Simulation summary

| crystal | space group | system | theory | remark | result | expt. |
|---|---|---|---|---|---|---|
| CaCuTe2 | P4/mmm, no. 123 | - | hybrid DFT (HSE06) | - | calculated bandgap 0.00 eV | - |
| BaFeSbO6 | P312, no. 149 | spins alternating (0001) planes | PBEsol+SOC | - | max. atomic spin moment ms 2.269 μB; maximum absolute local orbital moment 0.002 μB | - |
| Cs3H2F | I4/mmm, no. 139 | - | PBEsol+D3 | without LO-TO splitting | highest phonon wavenumber at q = 0 (without LO–TO splitting) 623 1/cm | - |
| Ni3S4 | R-3m | - | vdW-DF2 | - | density of states within about 0.2 eV of the Fermi energy 0.525 states/eV per atom | - |
| Mg2Cu3SbO6 | R-3c, no. 167 | -0.8% biaxial strain in the (10-10) plane | hybrid DFT (HSE06) | - | calculated min. direct gap 2.566 eV | - |
| ZrNCl | P4/nmm | - | DFT-PBEsol | - | mean atomic volume 16.9 Å³/atom | ZrNCl (R-3m): volume = 17.29 Å³/atom (diffraction) |
| HfZrCuNiSn4 | Pmm2 | - | DFT (r2SCAN) | - | density 9.161 g/cm^3; mean nearest-neighbour (NN) spacing 2.765 Å; a-axis lattice constant 4.180 Å; b-axis length 4.217 Å; c 8.913 Å; average distance from the Ni site to its 12 nearest neighbors 2.841 Å | - |
| Ti6CrSb2 | Amm2 | -2% uniaxial strain along [001] | DFT-PBEsol | - | density of states within about 0.2 eV of the Fermi energy 1.019 states/eV per atom; strain energy per atom 1.600 meV atom⁻¹; σ (uniaxial, tension positive) -2.013 GPa | - |
| Ti2W10Al3Cu | Fmm2 | +4.5% biaxial strain in the (001) plane | DFT-PBEsol | - | density of states within about 0.4 eV of the Fermi energy 0.793 states/eV per atom; strain energy per atom 86.89 meV atom⁻¹; ⟨σ∥⟩ (tension positive) 18.93 GPa | - |
| Heusler FeCo2Ga | - | -1.6% biaxial strain in the (001) plane | DFT (r2SCAN) | - | net magnetization 1.28 μB/atom | unstrained FeCo2Ga (Fm-3m): saturation moment per atom = 1.29 μB |
| YbAsO4 | I41/amd | +1.5% uniaxial strain along [001] | DFT-PBEsol | doubtful | hole effective mass (harmonic mean over directions) 2.739 m0 | - |
| Mg6MnAs2 | P-62c, no. 190 | - | mBEEF | not the ground state | net magnetization 0.40 μB/atom | - |
| SnSi6C3Ge4 | Cm, no. 8 | +1.5% uniaxial strain along [100] | PET-OMat-S (machine-learned potential) | - | mean atomic volume 16.8 Å³/atom | - |
| Cd3PbSe4 | Pm-3m, no. 221 | on the lattice of Cd3PbS4 | MS1 | - | density of states within about 0.2 eV of the Fermi energy 0.127 states/eV per atom | - |
| Fe7Ni | Cmmm, no. 65 | - | EAM (force field) | without LO-TO splitting | highest phonon wavenumber at q = 0 (without LO–TO splitting) 403 1/cm | - |
| La3Ni4Ga2 | C2/m, no. 12 | -0.8% biaxial strain in the (100) plane | DFT-PBEsol | - | mean atomic volume 18.8 Å³/atom | unstrained La3Ni4Ga2 (C2/m): volume = 19.89 Å³/atom (diffraction) |